Computed values

Task: estimate the DFT (PBEsol) result for TiTaNiAl5 [P2].
Answer: mean atomic volume 15 Å^3/atom

Experimentally, unstrained KNbO3 (P4mm) has a volume of 12.98 Å³/atom (diffraction).
Q: What does r2SCAN+D3(BJ)-ATM give for cubic perovskite potassium niobate (ε_[001] = -0.5%, uniaxial)?
A: The mean atomic volume is 13 Å^3/atom.

Task: estimate the DFT (LDA) result for MnTaVGe [F4̄3m, No. 216].
Answer: mean atomic volume 13 Å^3/atom

Q: What does hybrid DFT (HSE06) give for Al₂Cu₃CoHf₂ [P3m1, No. 156] (ε_[112̄0] = -1.6%, uniaxial)?
A: The calculated VBM–CBM gap is 0.0 eV.

Task: estimate the DFT (PBEsol) result for Zn2HfSe4 [I-42m].
Answer: formation energy from the elements -0.7 eV per atom

Task: estimate the r2SCAN+rVV10 result for Sn₄PbO₉ [C2, No. 5].
Answer: electron effective mass 1.40 m₀

Task: estimate the hybrid DFT (HSE06) result for Ba2PbGeO6 [P4/mmm].
Answer: calculated VBM–CBM gap 0.0 eV

Task: estimate the PET-OMAD-S (machine-learned potential) result for PdLaP [P6₃/mmc, No. 194].
Answer: Voigt–Reuss–Hill shear modulus 45.22 GPa, VRH-averaged elastic modulus E 119.2 GPa, elastic stiffness c11 194.3 GPa, elastic stiffness c12 91.19 GPa, elastic stiffness c13 75.07 GPa and elastic stiffness c33 135.3 GPa

Experimentally, unstrained NbO2 (I41/a) has a band gap of 0.88 eV.
Task: estimate the hybrid DFT (HSE06) result for alpha-niobium dioxide [I4₁/a, No. 88] (+2.4% shear, axes [001] and [110]).
Answer: calculated VBM–CBM gap 1.5 eV

Task: estimate the DFT (r2SCAN) result for Fe3Al [Fm-3m] (-1.2% uniaxial strain along [111]) (remark: doubtful).
Answer: orbital moment m_orb of the most strongly magnetic element 0.059 μ_B, strain energy E_s 0.880 meV/atom and longitudinal stress in uniaxial tension (+) or compression (−) -2.253 GPa

Q: What does OFR2 give for NbV₂CrN₄ [R3m, No. 160] (remark: doubtful: it includes the strain energy of another functional's geometry)?
A: The formation energy from the elements is -1.1 eV per atom.

Task: estimate the DFT (r2SCAN) result for Al₈Ta [I4/mmm, No. 139].
Answer: average DOS within approximately ±0.2 eV of the Fermi level 0.523 states/eV per atom

Task: estimate the DFT (PBEsol) result for SnKAs [P6₃mc, No. 186].
Answer: directionally averaged hole effective mass (harmonic mean) 0.305 m₀

Task: estimate the DFT (PBEsol) result for Ta₂YLaO₈ [P2, No. 3] (+3.6% shear, axes [010] and [001]).
Answer: strain energy E_s 3.293 meV/atom and shear stress component 2.276 GPa

Task: estimate the hybrid DFT (HSE06) result for Al₄CdSb₄Se [R3m, No. 160] (ε_[112̄0] = +2.4%, uniaxial).
Answer: lattice parameter along the a axis 4.361 Å, unit-cell parameter c 53.09 Å, mass density 4.412 g/cm3, average nearest-neighbour interatomic distance 2.622 Å, minimum distance from Al to its nearest neighbors 2.413 Å and maximum first-shell bond length around aluminum 2.689 Å

Task: estimate the hybrid DFT (HSE06) result for Pb₃STe₂ [Immm, No. 71].
Answer: mean atomic volume 32 Å^3/atom

Q: What does hybrid DFT (HSE06) give for Hf4NbS8Te2 [P3m1] (+2% uniaxial strain along [11-20], other dimensions held)?
A: The calculated VBM–CBM gap is 0.0 eV.

Q: What does DFT (LDA) give for Cs4SrCaMg2Bi4 [P1] (remark: doubtful: it includes the strain energy of another functional's geometry)?
A: The ΔE vs. I4̄2m order is 8.572 meV/atom.

Task: estimate the SCAN+rVV10 result for Ga₂In₃NAs₄ [Cm, No. 8].
Answer: formation energy from the elements -0.2 eV per atom

As measured, SiO2 (amorphous, fused silica) has a band gap of 9.0 eV (298 K).
Q: What does DFT (r2SCAN) give for silica [P2₁2₁2₁, No. 19]?
A: The calculated VBM–CBM gap is 6.2 eV.

Task: estimate the hybrid DFT (HSE06) result for CrTi₃CN [Amm2, No. 38] (fixed Ti₃MoCN cell).
Answer: magnetic moment 0.2 μB per atom

Q: What does DFT (r2SCAN) give for TaTiO₄ [C2/m, No. 12]?
A: The magnetic moment is 0.2 μB per atom.

Q: What does hybrid DFT (HSE06) give for Ge3NO4F3 [R3]?
A: The calculated direct band gap is 2.982 eV.

Experiment gives KNdSe2 (R-3m) a = 4.313 Å (single crystal, 300 K, single-crystal X-ray diffraction).
Q: What does DFT (PBEsol) give for KNdSe2 [R-3m]?
A: The mass density is 4.733 g/cm3, the average nearest-neighbour interatomic distance is 3.024 Å, the lattice parameter along the a axis is 4.292 Å, the unit-cell parameter c is 22.52 Å and the average Nd-site bond length (6 nearest neighbors) is 2.931 Å.